Crystal, Space group, System, Method, Remark, Result, experiment
BaGeSe3, Cmce, -, r²SCAN+rVV10 shifted to the HSE06 gap, -, direct absorption at 589 nm 6.1 per μm, -
orthorhombic Os₃MgB₄, Cmcm, -, HSE06 + spin-orbit coupling, -, undoped Seebeck coefficient with scattering by density of states (300 K) -4 μV/K; undoped Seebeck coefficient with scattering by density of states (600 K) -8 μV/K; undoped Seebeck coefficient with scattering by density of states (900 K) -9 μV/K, -
rhombohedral In₁₂Ir₆Sr, R3̄m, -, DFT-r2SCAN, -, field gradient Vzz (Ir) 4.78 ×10²¹ V/m²; field gradient's asymmetry (Ir) 0.50, -
Ca2BiIrO8, Cmmm, -, DFT-r2SCAN, -, field gradient Vzz (Ir) 12.7 ×10²¹ V/m²; field gradient's asymmetry (Ir) 0.48; quadrupole coupling size (Ir) 251 MHz; highest NQR line (Ir) 130 MHz, -
Pt2InSn2, P63/mmc, -, DFT-r2SCAN, -, field gradient Vzz (Pt) -18.6 ×10²¹ V/m²; field gradient's asymmetry (Pt) 0.00, -
HgWO3F2, P21/m, -, DFT-r2SCAN, -, field gradient Vzz (Hg) -49.4 ×10²¹ V/m²; field gradient's asymmetry (Hg) 0.02; quadrupole coupling size (Hg) 462 MHz; highest NQR line (Hg) 231 MHz, -
tetragonal AuPd₄Ca₂As₃, P4̄m2, -, DFT-r2SCAN, -, field gradient Vzz (Au) 4.37 ×10²¹ V/m²; field gradient's asymmetry (Au) 0.00, -
tetragonal PbYb, P4/mmm, -, DFT-r2SCAN, -, plasma energy (a) 5.7 eV; plasma energy (c) 3.1 eV, -
hexagonal GaNiTi, P6₃/mmc, -, DFT-r2SCAN, -, Curie Weiss temperature 39 K, -
monoclinic Ba₂N (dibarium nitride), C2/m, -, r²SCAN+rVV10, -, volume 34.2 Å³ per atom, "Ba2N (R-3m): volume = 35.03 Å³/atom (293 K, diffraction)"
tetragonal Sn₂HgMgP₄, I4̄, phosphorus vacancy, DD-RSH-CAM, -, transition level above valence band (+1/0) 0.64 eV; transition level below conduction band (+1/0) 0.74 eV; transition level above valence band (0/-1) 0.89 eV; transition level below conduction band (0/-1) 0.49 eV, -
rhombohedral double perovskite Ba₂BiSbO₆(112̄0) grown on cubic TiPtGe(110), -, -, r²SCAN+rVV10 with HSE06 band edges, this method missed its lab check, conduction offset (film less substrate) -0.17 eV, -
tetragonal Al₄Pd₅Ti, P4/mmm, -, r²SCAN + spin-orbit coupling, -, magnetic anisotropy constant -0.047 MJ/m³; magnetic anisotropy energy -0.043 meV per magnetic atom, -
Nb4Rh3Ir, Pmmm, -, DFT-r2SCAN, -, field gradient Vzz (Ir) -4.08 ×10²¹ V/m²; field gradient's asymmetry (Ir) 0.35; quadrupole coupling size (Ir) 80.5 MHz; highest NQR line (Ir) 41.1 MHz, -
monoclinic C₆H₈FeKN₃O₁₀, P2/c, -, r²SCAN+U+rVV10 shifted to the HSE06 gap, -, direct absorption at 589 nm 6.8 per μm, -
triclinic KHgHF₆, P1̄, -, DFT-r2SCAN, -, field gradient Vzz (Hg) -13.7 ×10²¹ V/m²; field gradient's asymmetry (Hg) 0.33, -